| formula | symmetry | theory | enthalpy of formation [eV/atom] | experimental value |
|---|---|---|---|---|
| orthorhombic SbSeI (antimony selenide iodide) | Pnma, no. 62 | HSE06+D3 | -0.35 | formation enthalpy = -22.3 kcal/mol (vapour pressure measurement) |
| OsGe2 | C2/m | LDA | -0.13 | - |
| A15 SnV3 | Pm-3n, no. 223 | revPBE+D3 | -0.10 | formation enthalpy = -66.9 kJ/mol (cubic, 298 K) |
| tetragonal LaOBr (lanthanum oxide bromide) | P4/nmm, no. 129 | r²SCAN+rVV10 | -3.33 | - |
| zincblende gallium(III) antimonide | F-43m, no. 216 | vdW-DF3-opt2 | -0.13 | formation enthalpy = -41.86 kJ/mol (298 K) |
| wüstite (iron monoxide) | - | vdW-DF3-opt2 | -1.03 | formation enthalpy = -64.62 kcal/mol (298 K) |
| monoclinic SrAl2O4 (strontium monoaluminate) | P2_1, no. 4 | RPBE | -2.88 | formation enthalpy = -3.438 eV/atom (298 K) |
| monoclinic OsO4 (osmium tetraoxide) | C2/c, no. 15 | rVV10 | -1.12 | formation enthalpy = -394.1 kJ/mol, or -0.8169 eV/atom (yellow, 298 K) |
| Heusler Co2SiTi | - | MS2 | -0.68 | formation enthalpy = -245 kJ/mol (give or take 0.018, at 298 K, by direct synthesis calorimetry) |
| B3 magnesium monosulfide | - | RPBE | -1.39 | MgS (Fm-3m): formation enthalpy = -84.39 kcal/mol, or -1.83 eV/atom (298 K) |
| SrB6 | Pm-3m | PBEsol | -0.45 | formation enthalpy = -50.4 kcal/mol (298 K) |
| cubic trivanadium silicide | - | r2SCAN | -0.51 | formation enthalpy = -186 kJ/mol |
| alpha-zirconium monosilicide | - | vdW-DF-cx | -1.00 | formation enthalpy = -37 kcal/mol (FeB type, 298 K) |
| A15 AlMo3 | Pm-3n, no. 223 | r2SCAN | -0.26 | - |
| tetragonal pentatantalum trisilicide | - | r²SCAN0 | -0.81 | formation enthalpy = -335.4 kJ/mol |
| hexagonal Cs3As (tricesium arsenide) | P6_3cm, no. 185 | rev-vdW-DF2 | -0.35 | - |